Computed values

Within GGA-PBEsol, Cu4 K4 S3 Se1 (space group Imm2, no. 44) (-2.4% (010) biaxial strain) is found to have a volume of 20.9 Å^3/atom.
Within GFN1-xTB (tight binding), C4 Si3 Ti1 (space group P3m1, no. 156) is found to have a lowest zone-center optical phonon frequency (negative if imaginary) of 107.9 cm^-1.
Al1 Co1 Mn2 (space group F4̄3m, no. 216) (+1.5% shear, axes [110] and [001]) was studied in r²SCAN (remark: doubtful: the run may have ended in a false, metastable or unconverged electronic or spin state), where its magnetic moment per atom equals 2.00 μB per atom. Experiment gives unstrained Al1 Co1 Mn2 (F-43m) a saturation moment per atom of 0.5 μB (polycrystal, 5 K, SQUID magnetometry).
YAl2S3 (space group P-3m1) was studied in HSE, where its volume equals 17.7 Å^3/atom.
F1 H2 Li3 (space group Immm, no. 71) was studied in GGA-PBEsol, where its effective mass of electrons equals 0.67 m_0.
alpha-CF4 (space group C2/c) was studied in HSE06+D3, where its lowest zone-center optical phonon frequency (negative if imaginary) equals 36.34 cm^-1.
Ag3 Pd2 (space group C2/m, no. 12) was studied in MACE-MPA-0 (machine-learned potential), where its Voigt–Reuss–Hill shear modulus equals 38.26 GPa, its E_VRH equals 102.7 GPa, its ν_VRH equals 0.343, its aggregate compressional wave velocity V_P equals 3.885 km s⁻¹, its aggregate shear-wave velocity V_S equals 1.901 km s⁻¹ and its θ_D from elastic constants equals 248.1 K.
S1 Se3 Te1 Zn5 (space group R3m, no. 160) was studied in GGA-PBEsol, where its theoretical band gap equals 0.33 eV.
cubic diamond (C) (+3.38% shear, axes [001] and [110]) was studied in GGA-PBEsol, where its ε_s equals 5.9. In the lab, unstrained C (diamond, Fd-3m) shows a static permittivity of 5.7 (CVD).
Within MS-PBEl, Au2 In1 Pd1 Sb1 (space group P3m1, no. 156) (in the PdNi₂InSb lattice) is found to have a near-Fermi-level density of states (DOS, window half-width ≈ 0.2 eV) of 0.237 states/eV per atom.
Within HSE12s, CsGaGeBrCl5 (space group P1) (on the lattice of RbGaGeBrCl5) is found to have a theoretical band gap of 4.01 eV.
Within r2SCAN+rVV10, Cu4 Fe1 S4 (space group I4̄2m, no. 121) (under 4.5 GPa pressure) is found to have a volume of 15.7 Å^3/atom.